First-principles data

## TlNi2S3 (R-3m)
DFT (r2SCAN) results
ion-clamped dielectric constant: 15.71
lowest optical phonon frequency ω_opt(Γ): 41 cm^-1
maximum phonon frequency ω_max at Γ (with NAC): 379 cm^-1

## HfZr2N3 (P-3m1)
linear response in PBEsol results
λ: 0.68

## Sc3Be8P8 (C2/m, No. 12)
DFT (r2SCAN) results
formation energy: -0.8 eV/atom

## monoclinic CsSnCl3
hybrid DFT (HSE06) results
computed direct gap Eg^dir: 3.61 eV
measured: optical gap 3.33 eV (at room temperature, by UV-visible absorption spectroscopy, on a powder)

## Ti2O3(CNO)2 (C2/m)
r2SCAN+rVV10 results
remark: without LO-TO splitting
top zone-centre optical mode: 2265 cm^-1

## MoO2Cl2 (Cc, No. 9)
r2SCAN+D4 results
lowest optic-mode frequency ω_opt,min: 55 cm^-1
maximum phonon frequency ω_max at Γ (with NAC): 978 cm^-1
total width Δω of the hyperbolic spectral ranges: 260 cm^-1

## K3PdH3 (P4/mbm)
r2SCAN+rVV10 results
density: 2.66 g cm⁻³
energy relative to the most stable decomposition products: 12 meV atom⁻¹
cohesive energy (E_coh): 2.32 eV/atom

## Li3Al2 (R-3m, No. 166)
DFT (r2SCAN) results
ρph(300 K) along the best-conducting direction (r2SCAN): 9.79 micro-ohm cm
maximum-to-minimum directional resistivity ratio from the r²SCAN functional: 1.26
phonon-limited resistivity at 77 K from the Ziman formula (r2SCAN): 1.03 micro-ohm cm
r2SCAN relative temperature coefficient of the electron-phonon resistivity, d(ln ρ)/dT, at room temperature: 0.405 % per K
Drude relaxation time at room temperature (r2SCAN): 16.3 fs
r2SCAN plasma frequency: 5.35 eV